Simulation summary

crystal & space group & experiment & theory & G [GPa] & Young's modulus E [GPa] \\
\hline
Mg$_3$BiSb$_5$ & R3m & - & r2SCAN+rVV10 & 9 & 24 \\
Sc$_3$Hf$_3$Os$_4$Ir$_2$ & P$\bar{3}$m1 & - & DFT-r2SCAN & 112 & 286 \\
CsGa$_5$Sb$_6$ & P4$_2$/nnm & - & r2SCAN+rVV10 & 23 & 57 \\
HfWNi2B2 & Pmn21 & - & DFT-r2SCAN & 168 & 418 \\
ScAl$_3$Se$_6$ & P$\bar{3}$1c & - & DFT-r2SCAN & 11 & 27 \\
Ti$_3$Nb$_2$C$_3$N$_2$ & P6$_3$mc & Ti3Nb2C3N2 (alloy, Fm-3m): Young's modulus = 480 GPa (sound velocity) & DFT-r2SCAN & 198 & 484 \\
MgTaVCoIr$_2$Sb$_3$ & Cc & - & DFT-r2SCAN & 74 & 191 \\
Ti$_5$Ge$_3$O$_{16}$ & P$\bar{4}$m2 & - & r2SCAN+U & 65.5 & 177 \\
NdZrCrB$_6$ & Pbam & - & DFT-r2SCAN & 208 & 470 \\
Ge$_3$SiTe$_6$ & P1 & - & r2SCAN+rVV10 & 10 & 25 \\
Tl$_2$In$_{10}$Sn$_3$Te$_{19}$ & C2 & - & r2SCAN+rVV10 & 11 & 28 \\
ZnNiO$_2$ & P4/mmm & - & r2SCAN+U & 93 & 241 \\
Sc$_3$ZnN & Pm$\bar{3}$m & - & DFT-r2SCAN & 92 & 217 \\
Ag$_3$Sn$_4$SiP$_6$ & I$\bar{4}$2m & - & DFT-r2SCAN & 32 & 83 \\
Sn$_5$TeS$_4$ & Cmc2$_1$ & - & DFT-r2SCAN & 14 & 34 \\
indium(II) sulfide (InS) & Fm$\bar{3}$m & - & DFT-r2SCAN & 14 & 39 \\
ErLuTe$_2$ & R$\bar{3}$m & - & DFT-PBEsol & 21 & 58 \\
Ti$_2$MnNi$_3$Sb$_3$ & Imm2 & - & DFT-r2SCAN & 67 & 170 \\
Mg$_2$ScS$_3$ & P6$_3$/mmc & - & r2SCAN+rVV10 & 60 & 146 \\
tantalum(V) oxybromide (TaOBr$_3$) & P4$_2$/m & - & DFT-r2SCAN & 8 & 21 \\
lead ferrotantalate (Pb$_2$FeTaO$_6$) & R3 & - & r2SCAN+U & 40 & 107 \\
Bi$_2$In$_2$Ga$_3$SnO$_{11}$ & P3m1 & - & DFT-r2SCAN & 47 & 127 \\
MgZr3N & Pm-3m & - & DFT-r2SCAN & 70 & 179 \\
phosphoryl nitride (PON) & Pca2$_1$ & - & DFT-r2SCAN & 39 & 84 \\